When a sheet of WSSe (-2% biaxial strain in its plane) is calculated with GFN1-xTB (tight binding), the strain energy is 10.33 meV per atom and the average in-plane stress (tensile positive) is -2.836 N/m.
We ran PBE0 on ordered Hf$_{0.25}$Zr$_{0.25}$Ti$_{0.5}$O$_2$ (space group I$\bar{4}$, tetragonal) ((001) plane strained biaxially by +1.5%) and found that its calculated band gap E$_g$ is 5.40 eV.
We ran PBE on CNi$_2$Ta$_2$Ti$_2$ (space group I$\bar{4}$m2, tetragonal) and found that its maximum atom-resolved spin moment is 0.000 μB.
When ThZn$_2$ (space group P6/mmm, hexagonal) is calculated with PET-MAD-S 1.6 (machine-learned potential), the elastic tensor component C$_{44}$ is 34.79 GPa, the VRH Poisson's ratio is 0.279, the polycrystalline P-wave velocity is 3.486 km/s, the shear sound speed (polycrystalline) is 1.931 km/s and the Debye temperature derived from elastic moduli is 230.2 K.
We ran PBE on AgO$_2$Sc (space group R3m, rhombohedral) and found that its conduction-band effective mass is 0.43 m_0.
When Cs3KRb2Cl3Br3 (space group #35) (+2.4% biaxial strain in the (010) plane) is calculated with PBE (remark: doubtful), the hole conductivity effective mass (directional harmonic mean) is 1.710 m_0.
When C$_2$NbTi (space group P4/mmm, tetragonal) (under 3 GPa) is calculated with PBE, the density of states N(E) averaged over approximately E$_F$ ± 0.2 eV is 0.322 states/eV per atom and the average Fermi velocity is 6.248 10⁵ m/s.
We ran PBE on CuInNi (space group P6$_3$/mmc, hexagonal) and found that its density of states N(E) averaged over approximately E$_F$ ± 0.2 eV is 0.483 states/eV per atom.
When NbO$_4$V (space group I$\bar{4}$m2, tetragonal) is calculated with PBEsol, the V/N is 12.0 Å3/atom.
In experiments on unstrained AlP (F-43m), the band gap is 2.5 eV (0 K). We ran HSE06@PBE on zinc blende AlP (lattice parameters set to GaP values) and found that its calculated band gap E$_g$ is 2.35 eV.
When Ru2AsS (space group Pmm2) (at 15 GPa) is calculated with LDA, the V/N is 13.6 Å3/atom.
We ran PBE on Sr2HfTiO6 (space group I4/m) (remark: doubtful) and found that its conduction-band effective mass is 0.81 m_0.
Experiment gives HfS3 (monoclinic ZrSe3-type, P21/m) a smallest direct gap of 2.3 eV (nanostructure, UV-vis-NIR absorption). When HfS$_3$ (space group P2$_1$/m, monoclinic) is calculated with PBE0, the calculated smallest valence-to-conduction band gap at the same k-point is 2.936 eV.
When C$_4$Hf$_3$Nb$_3$ (space group P3m1, trigonal) (under 4 GPa) is calculated with vdW-DF-cx, the density of states N(E) averaged over approximately E$_F$ ± 0.2 eV is 0.589 states/eV per atom.
We ran MACE-MPA-0 (machine-learned potential) on AlGa$_4$InN$_6$ (space group P3m1, trigonal) and found that its elastic tensor component C$_{44}$ is 70.40 GPa.
We ran GFN1-xTB (tight binding) on a sheet of MoSSe (+1% biaxial strain in its plane) and found that its calculated smallest valence-to-conduction band gap at the same k-point is 1.256 eV.